Computed values

Ag2Hf(PO4)2 (P-3) was studied in r²SCAN, where its energy separation ΔE to the next valence band equals 0.00 eV.

Within r²SCAN, V2CrPtN (P4/mmm) is found to have a V atomic magnetic moment μ(V) of -0.97 μ_B, a Cr atomic magnetic moment μ(Cr) of 2.14 μ_B, a Pt atomic magnetic moment μ(Pt) of -0.04 μ_B and a N atomic magnetic moment μ(N) of 0.06 μ_B.

Cu4Si2Zr3 (P-62m, no. 189) was studied in r²SCAN, where its V/N equals 15.4 Å3/atom. Measurements on it find a volume of 15.55 Å³/atom (diffraction).

Within r²SCAN+rVV10, C10H10N8Ni (P-1, no. 2) is found to have an incompressibility of 13 GPa.

Within HSE06, CdCs2F6Zn (Fm-3m, no. 225) is found to have a calculated Eg of 5.75 eV.

cubic AsCa3N was studied in r²SCAN+SOC, where its valence-band ΔSO equals 0.12 eV, its hole-band spin splitting equals 0.00 meV, its valence-band spin-splitting constant equals 0.00 eV Å, its conduction-band spin splitting equals 0.00 meV and its linear spin-splitting coefficient of the conduction band equals 0.00 eV Å.

Cd2ClP (I-42d, no. 122) was studied in r²SCAN+rVV10, where its V/N equals 27.3 Å3/atom.

Cu2GaF6 (Pnnm) was studied in r²SCAN+U, where its calculated Eg^dir equals 0.09 eV.

99Ru Mössbauer spectroscopy of Ru2Sc4Sn5 (P2/m, no. 10) was studied in r²SCAN, where its ruthenium isomer shift referenced to metallic ruthenium equals -0.19 mm/s, its signed quadrupole coupling constant (QCC) of Ru equals 0.52 mm/s, its Vzz(Ru) equals 6.70 ×10²¹ V/m² and its (Vxx − Vyy)/Vzz at the Ru site equals 0.28.

Within r²SCAN+rVV10, K4TlCl5 (I4/m) is found to have an n-type DOS effective mass of 5.2 m_0, an effective density of states for electrons at room temperature of 3e+20 cm⁻³, an energy difference between the first and second conduction bands of 0.29 eV, a hole effective mass mp* of 1.0 m_0, a hole density-of-states effective mass of 5.1 m_0 and a Nv at room temperature of 2.9e+20 cm⁻³.

Within r²SCAN, ScPd2Al3 (P6/mmm) is found to have an average Bader volume of Sc of 12.4 Å^3, an average Bader volume of Pd of 27.0 Å^3 and an average Bader volume of Al of 11.0 Å^3.

InPd8Sn2 (C2/m, no. 12) was studied in r²SCAN, where its ωp equals 5.43 eV, its root-mean-square Fermi velocity equals 6.60 ×10⁵ m/s, its interconnect figure of merit ρλ equals 11.7 ×10⁻¹⁶ Ω m², its ωp,min equals 5.31 eV, its max. plasma freq. equals 5.63 eV and its product of resistivity and electron mean free path along the most favourable axis equals 11.1 ×10⁻¹⁶ Ω m².

Within r²SCAN, AlPd5Sc2 (Pbam, no. 55) is found to have a position of the reflectivity dip of 690 nm and a reflectance at the dip minimum of 51 %.

Within r²SCAN+SOC, α-KLuO8W2 is found to have a hole-band spin splitting of 0.00 meV, a valence-band spin-splitting constant of 0.00 eV Å, a conduction-band spin splitting of 0.00 meV and a linear spin-splitting coefficient of the conduction band of 0.00 eV Å.

Within r²SCAN, GaMn2Nb (P4/mmm, no. 123) is found to have a volume-normalised absorption cross-section of a small spherical particle in water over 400–700 nm of 11 μm²/μm³ and a volume-normalised absorption cross-section of a small spherical particle in water over 700–1350 nm of 6.0 μm²/μm³.

Within r²SCAN, Mg5PdGa4 (P4/mmm) is found to have an incompressibility of 60 GPa.

Within r²SCAN+rVV10, C16H12MnN8 (C2/c, no. 15) is found to have an energy above the ground-state hull of 234 meV/atom, a cohesive energy of the solid of 5.19 eV/atom and a density of 1.50 g/cc.

Within r²SCAN+U, KCu2H3Se2O10 (C2/m) is found to have a Curie-Weiss temperature θCW of 3.6 K.

Within r²SCAN shifted to the HSE06 gap, Ba2CaO3 (P-3m1) is found to have a RI (long-wavelength limit) of 1.91, an electronic dielectric constant of 3.66, an index of refraction n for 589 nm light of 1.96, a long-wavelength birefringence of 0.002, a Δn at 589 nm of 0.005 and a reciprocal dispersive power of 29.

Br6HgNpTl (P312, no. 149) was studied in r²SCAN+rVV10 shifted to the HSE06 gap, where its RI (long-wavelength limit) equals 2.17, its electronic dielectric constant equals 4.72, its index of refraction n for 589 nm light equals 2.53, its long-wavelength birefringence equals 0.010, its Δn at 589 nm equals 0.673 and its direct optical absorption onset E_onset at 1 μm⁻¹ equals 1.83 eV.

IrO6Sr2Zr (Fm-3m, no. 225) was studied in r²SCAN, where its calculated full band gap of the gapped spin channel equals 2.78 eV.

Within r²SCAN, Al2Rh3Ta (P4/mmm, no. 123) is found to have an average Bader volume of Ta of 13.9 Å^3, an average Bader volume of Rh of 20.0 Å^3 and an average Bader volume of Al of 4.9 Å^3.

Au2GaZn (C2/c, no. 15) was studied in r²SCAN, where its CIELAB lightness equals 91, its a* (CIELAB colour) equals 0.00, its CIELAB b* (+ yellow, − blue) equals 1 and its chroma C* equals 1.

Within r²SCAN, AgLi2NpS4 (P2/m, no. 10) is found to have a formation energy per atom of -1.25 eV/atom.